Calculated properties

GGA-PBEsol gives Ti₃BaO₆ in P4/mmm, #123 a calculated band gap of 0.00 eV.
GGA-PBE gives Bi2RuFeO6 in R3 (+1.2% biaxial strain in the (0001) plane) (remark: not the ground state) a volume per atom of 12.9 Å^3/atom.
DFT-LDA gives 2H-WSSe in P63mc a calculated smallest valence-to-conduction band gap at the same k-point of 1.769 eV. As measured, WSSe (alloy, P63/mmc) has an optical gap of 1.77 eV (1 layer, micro-photoluminescence peak).
GGA-PBEsol gives cubic SrTiO3 in Pm-3m (on the lattice of BaTiO3) (remark: doubtful) a lowest Γ-point phonon frequency excluding acoustic modes (imaginary reported as negative) of -204.7 cm⁻¹.
WC predicts that zinc blende AlN ((111) in-plane biaxial strain of +1%) has an effective mass of electrons of 0.36 m0.
PET-OMAD-S (machine-learned potential) gives Ru₃TaNb₂ in P4/mmm, #123 a volume per atom of 15.5 Å^3/atom.
r²SCAN+SOC gives a 2D sheet of BiSn₂PCl₂ an effective mass of electrons of 0.14 m0.
GGA-PBE predicts that NdNaS₂ in R3̄m, #166 ((0001) in-plane biaxial strain of +1%) has a strain along the (0001) plane normal of -0.806 %.
r²SCAN+D3(BJ) predicts that β-Sn₃N₄ ((0001) in-plane biaxial strain of +3%) has a calculated smallest valence-to-conduction band gap at the same k-point of 0.192 eV. In the lab, unstrained Sn3N4 (γ, spinel, Fd-3m) shows a band gap of 1.6 eV (direct, approximate).
GGA-PBEsol gives CdMg₂ in Fm3̄m, #225 a volumetric mass density of 3.619 g/cc, an average nearest-neighbor distance of 2.884 Å, a lattice constant a of 6.661 Å and an avg. NN distance at the Cd site (8 neighbors) of 2.884 Å.
GGA-PBE gives Ga6P4AsSb in Cm (remark: doubtful: the gap is so narrow that the bands may be crossed or inverted) a calculated band gap of 0.11 eV.
GGA-PBEsol gives Fe₇Mn in Cmmm, #65 ((010) in-plane biaxial strain of +1%) an average DOS within approximately ±0.2 eV of the Fermi level of 1.018 states/eV per atom, a spin polarization P close to the Fermi level of 44.72 %, a maximum spin magnetic moment on a single atom of 2.160 μB, a strain energy per atom of 2.608 meV per atom and a mean biaxial stress (tension positive) of 3.845 GPa.
GGA-PBEsol predicts that MgZn2O3 in R3 (at 10 GPa) has a lowest Γ-point phonon frequency excluding acoustic modes (imaginary reported as negative) of 97.22 cm⁻¹, a relative permittivity εr (electronic contribution, averaged over directions) of 4.013 and a mean long-wavelength refractive index of 2.003.
GFN1-xTB (tight binding) predicts that GaIn₃N₄ in Pm, #6 ((001) biaxial strain, ε∥ = +1.5%, ε⊥ = 0) has a strain energy per atom of 4.195 meV per atom and a mean biaxial stress (tension positive) of 2.673 GPa.
GGA-PBE gives Al₃PAs₂ in P3m1, #156 a volume per atom of 22.7 Å^3/atom.
rigid-ion Morse (force field) gives Si₂GeO₆ in C2, #5 a volume per atom of 13.7 Å^3/atom.
HSE predicts that Pb₄S₃Se in Cmmm, #65 ((001) in-plane biaxial strain of +1.5%) has a calculated smallest valence-to-conduction band gap at the same k-point of 0.969 eV.
r²SCAN gives Hf2CSi in Pmc21 a volumetric mass density of 11.66 g/cc, an average nearest-neighbor distance of 2.350 Å, a lattice constant a of 3.407 Å, a b of 4.991 Å, a lattice parameter c of 6.653 Å and a Hf-site bond distance averaged over the first neighbor shell of 2.719 Å.
LAK predicts that Al₄CuIr in P4/mmm, #123 has an average DOS within approximately ±0.2 eV of the Fermi level of 0.352 states/eV per atom.
DFT-LDA gives Sc₃Y₂N₅ in R3̄m, #166 ((0001) in-plane biaxial strain of +0.5%) a strain energy per atom of 0.794 meV per atom and a mean biaxial stress (tension positive) of 2.238 GPa.
GGA-PBE gives InBi in P4/nmm (-1.2% uniaxial strain along [001]) a volume per atom of 31.1 Å^3/atom. Experiment gives unstrained InBi (P4/nmm) a volume of 29.88 Å³/atom (diffraction).
r²SCAN gives NbTaSc₂O₈ in I4̄, #82 ((001) in-plane biaxial strain of -1%) a lattice constant a of 4.945 Å, a lattice parameter c of 10.55 Å, a volumetric mass density of 6.331 g/cc, an average nearest-neighbor distance of 1.925 Å, a minimum first-shell coordination distance d_min of Ta of 1.886 Å and a maximum first-shell bond length around tantalum of 1.886 Å.
PBEsol0 gives SnSi₇ in Amm2, #38 a calculated smallest valence-to-conduction band gap at the same k-point of 1.597 eV.
HSEsol predicts that ZnCd₂Te₃ in Cm, #8 (ordered variant in Cm) (remark: doubtful: it includes the strain energy of another functional's geometry) has an energy per atom referenced to the Imm2 atomic arrangement of 4.127 meV per atom.